DFT results

GGA-PBEsol gives CoNiTi₂O₆ [R3, No. 146] (remark: not the ground state) a maximum spin magnetic moment on a single atom of 2.379 μ_B.

PW91 gives AgCrS₂ [R3m, No. 160] a maximum spin magnetic moment on a single atom of 2.898 μ_B. As measured, it has an ordered moment of 2.66 μB (for Cr, at 1.5 K, by neutron diffraction, on a powder).